Simulation summary

| formula | symmetry | system | theory | remark | result | measured |
|---|---|---|---|---|---|---|
| NaAgN₂O₄ | #8 | - | PBE | - | bulk modulus B0 14 GPa | - |
| ordered Ge₀.₁Si₀.₉ | #160 | neutral vacant Si site (VSi) (site 7 of 9), 40 atoms per supercell | PBEsol | - | average outward displacement of the defect's nearest neighbors -0.567 Å; max. displacement of host atoms 1.919 Å | - |
| Nb3VSe8 | P3m1 | neutral Nb vacancy (site 1 of 3), 36-atom cell, from the pure elements | PBE+D3(BJ) | - | E_f 4.54 eV | - |
| ordered AlP₀.₇₅As₀.₂₅ | #38 | - | HSE03 | - | calculated band gap 1.84 eV | - |
| PAsO4 | Pnma | sheet, 2 layers | r2SCAN+D3(BJ) | - | calculated band gap 4.73 eV | - |
| SrTiGeO₅ | #14 | neutral vacant O site (VO) (site 4 of 5), 32-atom supercell, elemental reference states | RPBE | doubtful: it includes the strain energy of another functional's geometry | E_f 5.37 eV | - |
| 3R-gallium selenide | - | 2D sheet, 3 ML | LDA | - | calculated band gap 1.07 eV | GaSe (R3m): band gap 3.0 eV (film, doped, 2 layers, 77 K, Scanning tunnelling spectroscopy) |
| Al₄P₂NAs | #6 | - | PBEsol | - | V/N 18.0 A^3/atom | - |